First-principles data

Q: What does rev-vdW-DF2 give for alpha-Bi2SeO5?
A: The lattice constant a is 11.35 Å, the lattice constant b is 16.40 Å and the lattice constant c is 5.525 Å.
In the lab, it shows a = 11.425, b = 16.244, c = 5.487 Å (293 K, diffraction, on the paper's own axes).

Q: What does DFT-PBEsol give for neutral antisite Zn on the Li sublattice (site 4 of 4) in Li4Rh2ZnPb (space group No. 160) (simulation box of 32 atoms)?
A: The density of states within about 0.4 eV of the Fermi level is 0.356 states/eV per atom.

Task: estimate the PET-OMAD-S (machine-learned potential) result for a neutral Te vacancy (next to 3 Ta) in TaNbTe4 (space group P-6m2) (24-atom cell, from the pure elements) (remark: doubtful: it includes the strain energy of another functional's geometry).
Answer: formation energy 2.6 eV

Task: estimate the HSE03 result for a 2D sheet of orthorhombic GeSe (3 ML).
Answer: ionization potential 4.8 eV
Experimentally, GeSe (orthorhombic (GeS-type, Pnma)) has an ionisation energy of 5.47 eV (photoemission).

Q: What does DFT-PBE give for a (11-20)-oriented surface of NiAg (space group No. 187) (d_slab = 8.2 Å)?
A: The work function is 4.2 eV.

Task: estimate the DFT-PBEsol result for a (010)-oriented surface of CdP4 (space group No. 14) (d_slab = 10.2 Å) (remark: doubtful: the cells may differ in a second way, such as a distortion that only some of them made, so their differences needn't come from the stated change).
Answer: electron affinity 4.3 eV

Q: What does MACE-MPA-0 (machine-learned potential) give for Sr2HfZrO6 (space group No. 124)?
A: The volume is 14 Å³/atom.

Q: What does RPBE give for a substitutional Cu impurity at the Mn site in MgMnSeTe (space group No. 6) (substituted fraction x = 1/8) (remark: doubtful: the moment doesn't fit the electron count, so bands are partly filled on this k-mesh)?
A: The net spin moment of the cell is 4.432 μB and the largest spin moment on one atom is 4.455 μB.

Q: What does DFT-PBE give for a (100)-oriented surface of HfZr2N3 (space group No. 12) (d_slab = 13.7 Å)?
A: The surface energy is 1.4 J/m2.

Q: What does DFT-PBEsol give for the (111) surface of L12 FeNi3 (space group Pm-3m) (6.0 Å film)?
A: The mean distance to the nearest neighbour is 2.436 Å, the distance between the film's outermost nuclei is 3.986 Å and the shortest distance between two atoms is 2.430 Å.

Q: What does PBE+D3(BJ) give for a (100)-oriented surface of Si2CGe (space group No. 31) (d_slab = 9.9 Å)?
A: The calculated band gap is 0.4 eV.

Q: What does DFT-PBEsol give for a sheet of Hf2S2SeTe?
A: The electron affinity is 4.9 eV.

Task: estimate the PET-MAD-S 1.6+D3(BJ) (machine-learned potential) result for ordered WS1.5Se0.5 (space group No. 11).
Answer: volume 19 Å³/atom

Q: What does DFT (LDA) give for NaLiTa2O6 (space group R3)?
A: The volume is 11 Å³/atom.

Q: What does DFT-PBE give for a (010)-oriented surface of TaNbAsP (space group No. 44) (d_slab = 3.4 Å) (remark: doubtful)?
A: The work function is 5.0 eV.

Q: What does DFT-PBEsol give for a neutral P vacancy (site 2 of 4) in ordered InP0.8As0.2 (space group No. 8) (30-atom simulation cell, with respect to the elemental phases)?
A: The formation energy is 2.6 eV.